[HSE06 hybrid DFT] chalcopyrite copper gallium telluride: lattice thermal conductivity along the a axis at 300 K from the Boltzmann transport equation with HSE06 = 9.77 W/mK, κ_lat along the b axis at 300 K from the phonon Boltzmann equation in HSE06 = 9.77 W/mK, lattice thermal conductivity along the c axis at 300 K (BTE, HSE06) = 10.29 W/mK, phonon MFP at 50% of cumulative κL at 300 K from the HSE06 Boltzmann transport equation = 161.0 nm, mean lattice contribution to the thermal conductivity at 300 K with all elements monoisotopic (Boltzmann equation, HSE06) = 10.12 W/mK, four-phonon scattering rate normalized to the total rate for heat-carrying phonons at 300 K (BTE at the HSE06 level) = 15.0 % [lab value: thermal conductivity 8 W/(m K) (polycrystal, 295 K, laser flash with Dulong-Petit heat capacity), thermal conductivity 0.064 W/(cm K) (chalcopyrite)]
[HSE06 hybrid DFT] cubic BiRhTe (space group #198): lattice thermal conductivity along the a axis at 300 K from the Boltzmann transport equation with HSE06 = 11.78 W/mK, κ_lat along the b axis at 300 K from the phonon Boltzmann equation in HSE06 = 11.78 W/mK, lattice thermal conductivity along the c axis at 300 K (BTE, HSE06) = 11.78 W/mK, phonon MFP at 50% of cumulative κL at 300 K from the HSE06 Boltzmann transport equation = 132.9 nm, mean lattice contribution to the thermal conductivity at 300 K with all elements monoisotopic (Boltzmann equation, HSE06) = 11.94 W/mK, four-phonon scattering rate normalized to the total rate for heat-carrying phonons at 300 K (BTE at the HSE06 level) = 2.9 %
[HSE06 hybrid DFT] triclinic copper metavanadate (CuV2O6) (space group #2) (remark: without scattering by spins): lattice thermal conductivity along the a axis at 300 K from the Boltzmann transport equation with HSE06 = 6.12 W/mK, κ_lat along the b axis at 300 K from the phonon Boltzmann equation in HSE06 = 4.29 W/mK, lattice thermal conductivity along the c axis at 300 K (BTE, HSE06) = 3.87 W/mK, mean lattice contribution to the thermal conductivity at 300 K with all elements monoisotopic (Boltzmann equation, HSE06) = 4.49 W/mK, maximum directional lattice thermal conductivity κ_lat at T = 300 K (BTE with HSE06 force constants) = 6.53 W/mK
[HSE06 hybrid DFT] monoclinic Co4ZnGa11 (space group #10) (remark: without scattering by electrons; metallic, and in good metals electrons carry most of the heat; the lattice part leaves out scattering by electrons, so may be too high): lattice thermal conductivity along the a axis at 300 K from the Boltzmann transport equation with HSE06 = 3.14 W/mK, κ_lat along the b axis at 300 K from the phonon Boltzmann equation in HSE06 = 2.27 W/mK, lattice thermal conductivity along the c axis at 300 K (BTE, HSE06) = 3.05 W/mK, mean lattice contribution to the thermal conductivity at 300 K with all elements monoisotopic (Boltzmann equation, HSE06) = 2.83 W/mK, maximum directional lattice thermal conductivity κ_lat at T = 300 K (BTE with HSE06 force constants) = 3.15 W/mK
[HSE06 hybrid DFT] monoclinic Sc3MoN4 (space group #13) (remark: without scattering by spins): lattice thermal conductivity along the a axis at 300 K from the Boltzmann transport equation with HSE06 = 12.26 W/mK, κ_lat along the b axis at 300 K from the phonon Boltzmann equation in HSE06 = 10.10 W/mK, lattice thermal conductivity along the c axis at 300 K (BTE, HSE06) = 13.84 W/mK, mean lattice contribution to the thermal conductivity at 300 K with all elements monoisotopic (Boltzmann equation, HSE06) = 12.39 W/mK, maximum directional lattice thermal conductivity κ_lat at T = 300 K (BTE with HSE06 force constants) = 13.84 W/mK
[HSE06 hybrid DFT] rhombohedral CdGaSbS (space group #160): lattice thermal conductivity along the a axis at 300 K from the Boltzmann transport equation with HSE06 = 11.99 W/mK, κ_lat along the b axis at 300 K from the phonon Boltzmann equation in HSE06 = 11.99 W/mK, lattice thermal conductivity along the c axis at 300 K (BTE, HSE06) = 10.83 W/mK, phonon MFP at 50% of cumulative κL at 300 K from the HSE06 Boltzmann transport equation = 157.9 nm, mean lattice contribution to the thermal conductivity at 300 K with all elements monoisotopic (Boltzmann equation, HSE06) = 11.83 W/mK, four-phonon scattering rate normalized to the total rate for heat-carrying phonons at 300 K (BTE at the HSE06 level) = 14.7 %
[HSE06 hybrid DFT] tetragonal gadolinium vanadate (GdVO4) (space group #141) (remark: without scattering by spins): lattice thermal conductivity along the a axis at 300 K from the Boltzmann transport equation with HSE06 = 7.07 W/mK, κ_lat along the b axis at 300 K from the phonon Boltzmann equation in HSE06 = 7.07 W/mK, lattice thermal conductivity along the c axis at 300 K (BTE, HSE06) = 8.94 W/mK, mean lattice contribution to the thermal conductivity at 300 K with all elements monoisotopic (Boltzmann equation, HSE06) = 7.73 W/mK, maximum directional lattice thermal conductivity κ_lat at T = 300 K (BTE with HSE06 force constants) = 8.94 W/mK [lab value: thermal conductivity 8.5 W/(m K) (in the basal plane, 295 K, quasi-one-dimensional flash method), thermal conductivity 11.37 W/(m K) (zircon type, along c)]
[HSE06 hybrid DFT] monoclinic Zr2O(AsO4)2 (space group #12): lattice thermal conductivity along the a axis at 300 K from the Boltzmann transport equation with HSE06 = 4.02 W/mK, κ_lat along the b axis at 300 K from the phonon Boltzmann equation in HSE06 = 6.90 W/mK, lattice thermal conductivity along the c axis at 300 K (BTE, HSE06) = 3.28 W/mK, phonon MFP at 50% of cumulative κL at 300 K from the HSE06 Boltzmann transport equation = 36.8 nm, mean lattice contribution to the thermal conductivity at 300 K with all elements monoisotopic (Boltzmann equation, HSE06) = 5.00 W/mK, four-phonon scattering rate normalized to the total rate for heat-carrying phonons at 300 K (BTE at the HSE06 level) = 14.9 %
[HSE06 hybrid DFT] orthorhombic Cu2GeTe2Se (space group #44) (remark: without scattering by electrons; metallic, and in good metals electrons carry most of the heat; the lattice part leaves out scattering by electrons, so may be too high): lattice thermal conductivity along the a axis at 300 K from the Boltzmann transport equation with HSE06 = 5.54 W/mK, κ_lat along the b axis at 300 K from the phonon Boltzmann equation in HSE06 = 5.73 W/mK, lattice thermal conductivity along the c axis at 300 K (BTE, HSE06) = 5.15 W/mK, mean lattice contribution to the thermal conductivity at 300 K with all elements monoisotopic (Boltzmann equation, HSE06) = 5.55 W/mK, maximum directional lattice thermal conductivity κ_lat at T = 300 K (BTE with HSE06 force constants) = 5.73 W/mK
[HSE06 hybrid DFT] orthorhombic Mg2SnGeN4 (space group #31): lattice thermal conductivity along the a axis at 300 K from the Boltzmann transport equation with HSE06 = 61.08 W/mK, κ_lat along the b axis at 300 K from the phonon Boltzmann equation in HSE06 = 43.55 W/mK, lattice thermal conductivity along the c axis at 300 K (BTE, HSE06) = 55.80 W/mK, phonon MFP at 50% of cumulative κL at 300 K from the HSE06 Boltzmann transport equation = 377.4 nm, mean lattice contribution to the thermal conductivity at 300 K with all elements monoisotopic (Boltzmann equation, HSE06) = 59.00 W/mK, four-phonon scattering rate normalized to the total rate for heat-carrying phonons at 300 K (BTE at the HSE06 level) = 2.1 %
[HSE06 hybrid DFT] orthorhombic Ca2HfO4 (space group #55): lattice thermal conductivity along the a axis at 300 K from the Boltzmann transport equation with HSE06 = 6.22 W/mK, κ_lat along the b axis at 300 K from the phonon Boltzmann equation in HSE06 = 5.82 W/mK, lattice thermal conductivity along the c axis at 300 K (BTE, HSE06) = 13.97 W/mK, phonon MFP at 50% of cumulative κL at 300 K from the HSE06 Boltzmann transport equation = 23.3 nm, mean lattice contribution to the thermal conductivity at 300 K with all elements monoisotopic (Boltzmann equation, HSE06) = 8.74 W/mK, four-phonon scattering rate normalized to the total rate for heat-carrying phonons at 300 K (BTE at the HSE06 level) = 5.7 %
[HSE06 hybrid DFT] Ba3In2P4 (space group C2/c): lattice thermal conductivity along the a axis at 300 K from the Boltzmann transport equation with HSE06 = 1.34 W/mK, κ_lat along the b axis at 300 K from the phonon Boltzmann equation in HSE06 = 1.29 W/mK, lattice thermal conductivity along the c axis at 300 K (BTE, HSE06) = 1.15 W/mK, phonon MFP at 50% of cumulative κL at 300 K from the HSE06 Boltzmann transport equation = 41.2 nm, mean lattice contribution to the thermal conductivity at 300 K with all elements monoisotopic (Boltzmann equation, HSE06) = 1.26 W/mK, four-phonon scattering rate normalized to the total rate for heat-carrying phonons at 300 K (BTE at the HSE06 level) = 12.6 %